According to GGA-PBE, YNbO₄ in P2₁, #4 has a theoretical band gap of 2.6 eV. Experiment gives YNbO4 (C2/c) a band gap of 4.4 eV (transmittance).
At the PBE+D3(BJ) level, Fe_Mo in ordered W₀.₅Mo₀.₅SSe in P6̄m2, #187 (1 in 4) shows a net μ_spin per cell of 2.028 μ_B and a largest atomic spin magnetic moment of 1.846 μ_B.
At the r²SCAN level, neutral Vac_Ga in InGaS₃ in R3c, #161 (30-atom cell) (remark: doubtful) shows a net μ_spin per cell of 3 μ_B and a largest atomic spin magnetic moment of 0.375 μ_B.
According to GGA-PBE, VFeB₂ in Amm2, #38 has an electronic DOS in a window of about ±0.2 eV centered on the Fermi energy of 0.547 states/eV per atom, a mean magnitude of the group velocity on the Fermi surface of 3.062 10⁵ m/s, a degree of spin polarisation around E_F of -9.92 %, a modulus of rigidity (Hill average) of 190.6 GPa, a VRH Young's modulus of 461.0 GPa and a largest atomic spin magnetic moment of 1.560 μ_B.
At the SevenNet-0 (machine-learned potential) level, neutral Ge_Si (next to 2 Ge and 2 Sn) in SnGeSi₄ in P2₁, #4 (24-atom cell, from the pure elements) shows a formation energy of -0.1 eV.
At the GGA-PBE level, a neutral O vacancy (site 1 of 2) in ScSi2TaO8 in I-4m2 (36-atom cell, from the pure elements) shows a formation energy of 5.5 eV.
At the PBE+D3(BJ) level, a (001)-oriented film of SnO₂ (about 8 Å thick) shows an ionization potential (IP) of 6.4 eV.
At the AM05 level, the (110) surface of FeNi2 in I4/mmm (8.9 Å film) shows a work function of 4.4 eV.
At the LDA level, PbCdS₂ in P4/mmm, #123 shows an a of 3.969 Å, a c-axis length of 5.592 Å, a mass density of 7.232 g cm⁻³, an avg. NN distance r_NN of 2.796 Å and an average distance from S to its 6 nearest neighbors of 2.803 Å.
According to HSE06@PBE, a 2D sheet of 3R-WS₂ (2 layers) has a theoretical band gap of 2.0 eV. Experimentally, WS2 (R3m) has an optical gap of 1.95 eV (film, 1 layer, 295 K, micro-photoluminescence peak).
According to r²SCAN, TaNbAsP in Cm has a formation energy of -0.9 eV atom⁻¹.
At the r²SCAN level, the (100) face of ordered Si₀.₅Ge₀.₅O₂ in P4̄2₁m, #113 (4.4 Å film) shows an ionization potential (IP) of 8.3 eV.